DFT results

Compound & Symmetry & System & Method & Result & measured \\
\hline
hexagonal AlMgY & P6̄2m & (303̄1) facet & r2SCAN meta-GGA & electron work function 3.7 eV & - \\
Ta5Ge3 & P63/mcm & - & r2SCAN meta-GGA & formation energy from the elements -0.3 eV/atom & - \\
8H-SiC & P63mc & Fe on Si's site & the study of a defect (r²SCAN, against HSE06's band edges) & defect formation enthalpy at mid-gap EF under the growth conditions most favourable to the defect 3.25 eV & - \\
tetragonal ErZn₁₂ & I4/mmm & - & OFR2 & ρ 8.31 g cm⁻³; DOS(EF) 0.18 per eV per atom & - \\
triclinic Ag₇Cd₄NaSe₈Si₄Te₈ & P1 & - & G0W0 with spin-orbit coupling & calculated bandgap energy 1.5 eV & - \\
rhombohedral magnesium cyanamide (MgCN₂) & R3̄m & - & HSE06 hybrid DFT & calculated direct gap Eg^dir 5.90 eV & - \\
AlC₂Zr₃ MAX phase & - & - & r2SCAN meta-GGA & mean atomic volume 16 Å^3/atom & - \\
Cu2ZnGeTe3S & Cm & (130) surface & band alignment (HSE06, as a correction to r²SCAN+rVV10) & HSE06 driving force for photocatalytic H₂ evolution at pH 7 -0.25 eV; E(O₂/H₂O) − EV (HSE06, pH 7) -0.34 eV; limiting overpotential available for splitting neutral water on the most stable crystal face at the HSE06 level -0.34 eV & - \\
zircon-type lanthanum vanadate & - & (1 0 0) facet & HSE06, as a correction to r²SCAN+rVV10 & HSE06-calculated ionization energy (IE) 8.30 eV; HSE06 electron affinity 3.73 eV & - \\
monoclinic lutetium pyrogermanate (Lu₂Ge₂O₇) & C2/m & - & r2SCAN meta-GGA & mean atomic volume 14 Å^3/atom & Lu2Ge2O7 (P41212): volume 12.43 Å³/atom (diffraction) \\
tetragonal Co₈Mn & I4/mmm & - & r2SCAN meta-GGA & elongation of the Wulff shape 1.06; flatness of the equilibrium crystal shape 1; relative area of the most exposed facet family in the Wulff construction 33 %; area-averaged γ of the equilibrium crystal shape (ECS) 2.45 J/m2; E_form (5 nm NP) 0.207 eV/atom; sphericity of the Wulff shape 0.96 & - \\
tetragonal AuBa₈Bi₅ & I4̄ & - & r²SCAN+rVV10 & modulus of rigidity 15 GPa; Young's modulus of elasticity 39 GPa & - \\
Tl2Mo2TeO9 & C2/c & - & HSE06 hybrid DFT & calculated direct gap Eg^dir 3.33 eV & - \\
Nb3S5 & P1 & - & r²SCAN+rVV10 & B0 95 GPa & - \\
RuIr2Te6 & C2/m & - & RPBE & ΔE_OOH* (RPBE) 3.67 eV & - \\
Gd3Y5O12 & P1 & - & HSE06 hybrid DFT & calculated direct gap Eg^dir 5.44 eV & - \\